Calculated properties

## hcp Ru (P63/mmc), at 4.5 GPa
GFN1-xTB (tight binding) results
remark: without LO-TO splitting
top zone-centre optical mode: 219 cm^-1

## D022 titanium trialuminide, -0.75% biaxial strain in the (001) plane
EAM (force field) results
remark: doubtful: it relaxed to a cell whose proportions differ from the given one's by over 8%; without LO-TO splitting
top zone-centre optical mode: 387 cm^-1

## ordered Hg0.5Zn0.5S (P3m1)
PET-OMAD-S (machine-learned potential) results
remark: without LO-TO splitting
top zone-centre optical mode: 324 cm^-1

## CsCl-type MgAu
PBE results
remark: without LO-TO splitting
top zone-centre optical mode: 202 cm^-1

## LiAlTe2 (I-42d)
PET-OMAD-S (machine-learned potential) results
remark: without LO-TO splitting
top zone-centre optical mode: 337 cm^-1

## TaSiC2 (P-4m2)
PBEsol results
remark: without LO-TO splitting
top zone-centre optical mode: 714 cm^-1

## hexagonal La2O3 (P-3m1), at 10 GPa
PBEsol results
remark: without LO-TO splitting
top zone-centre optical mode: 466 cm^-1
experimental value: La2O3 (P-3m1) at ambient pressure: highest zone-centre phonon 408 cm⁻¹ (single crystal, Raman spectroscopy)

## rock-salt scandium monosulphide (Fm-3m), at 5 GPa
PBEsol results
remark: without LO-TO splitting
top zone-centre optical mode: 353 cm^-1

## HgCdSeTe (Pmm2)
PBEsol results
remark: without LO-TO splitting
top zone-centre optical mode: 171 cm^-1

## CsCl-type LaTl
LDA results
remark: without LO-TO splitting
top zone-centre optical mode: 78 cm^-1

## Ag3VSe4 (I-43m)
PET-MAD-S 1.6 (machine-learned potential) results
remark: without LO-TO splitting
top zone-centre optical mode: 318 cm^-1

## ferroelectric LN (R3c)
PBEsol results
remark: without LO-TO splitting
top zone-centre optical mode: 877 cm^-1
experimental value: LiNbO3 (R-3): highest zone-centre phonon 738 cm⁻¹ (powder, Raman scattering)

## TiCoBi (F-43m)
PET-OMat-S+D3(BJ) (machine-learned potential) results
remark: without LO-TO splitting
top zone-centre optical mode: 246 cm^-1

## B2 ruthenium monoaluminide (Pm-3m)
MACE-MPA-0 (machine-learned potential) results
remark: without LO-TO splitting
top zone-centre optical mode: 287 cm^-1

## rock-salt lithium fluoride, at 1.5 GPa
PBEsol results
remark: without LO-TO splitting
top zone-centre optical mode: 327 cm^-1
experimental value: LiF (Fm-3m) at ambient pressure: highest zone-centre phonon 305.2 cm⁻¹

## rock-salt cadmium(II) oxide
PBE results
remark: without LO-TO splitting
top zone-centre optical mode: 235 cm^-1
experimental value: highest zone-centre phonon 262 cm⁻¹ (rocksalt, infrared measurements)